First-principles data

Task: estimate the LDA result for CdSnSeTe [Pmm2].
Answer: mean density of states in a window of roughly ±0.2 eV centred on EF 0.149 states/eV per atom

Q: What does r2SCAN give for FeNi [Pm-3m]?
A: The mean density of states in a window of roughly ±0.2 eV centred on EF is 1.316 states/eV per atom, the DOS spin polarization near EF is -77.42 % and the maximum local spin moment is 3.131 μB.
Experimentally, FeNi (alloy, Fm-3m) has an ordered moment of 2.6 μB (for Fe, neutron diffuse scattering).

Task: estimate the PBE result for a two-dimensional structure of VSe2 (on the lattice of NbSe2) (remark: doubtful).
Answer: mean density of states in a window of roughly ±0.2 eV centred on EF 0.479 states/eV per atom and DOS spin polarization near EF 57.27 %

Q: What does rev-vdW-DF2 give for Ge2BiInTe5 [R3m] (at 3 GPa)?
A: The mean density of states in a window of roughly ±0.2 eV centred on EF is 0.276 states/eV per atom.

Task: estimate the r2SCAN result for SrAg2Ge2 [I4/mmm].
Answer: mean density of states in a window of roughly ±0.2 eV centred on EF 0.293 states/eV per atom

Task: estimate the PBE result for TaMoAs3 [C2/m] (+1% uniaxial strain along [100]).
Answer: mean density of states in a window of roughly ±0.2 eV centred on EF 0.439 states/eV per atom, energy difference ΔE with respect to the unstrained lattice 0.757 meV per atom and axial stress under uniaxial loading (tensile positive) 1.278 GPa

Q: What does PW91 give for CsTiBr3 [P63/mmc] (+3% biaxial strain in the (0001) plane, other dimensions held)?
A: The mean density of states in a window of roughly ±0.2 eV centred on EF is 0.573 states/eV per atom and the DOS spin polarization near EF is 81.13 %.

Task: estimate the TPSS result for NiRu3 [Immm] (on the lattice of Ru3Al).
Answer: mean density of states in a window of roughly ±0.2 eV centred on EF 1.210 states/eV per atom and mean Fermi velocity ⟨vF⟩ 3.108 10⁵ m/s

Task: estimate the PBE+D3(BJ) result for ReWS3Se [P3m1].
Answer: mean density of states in a window of roughly ±0.2 eV centred on EF 0.464 states/eV per atom, DOS spin polarization near EF 18.93 % and maximum local spin moment 0.445 μB

Q: What does MS2 give for NiPtTa2Si4 [Pm]?
A: The mean density of states in a window of roughly ±0.2 eV centred on EF is 0.492 states/eV per atom.

Task: estimate the PBE result for Ni5PdFeMn [P4/mmm] (remark: doubtful).
Answer: mean density of states in a window of roughly ±0.2 eV centred on EF 0.624 states/eV per atom and DOS spin polarization near EF -41.05 %

Task: estimate the r2SCAN result for K2Br3 [R-3c] (at 2 GPa) (remark: doubtful).
Answer: mean density of states in a window of roughly ±0.2 eV centred on EF 0.677 states/eV per atom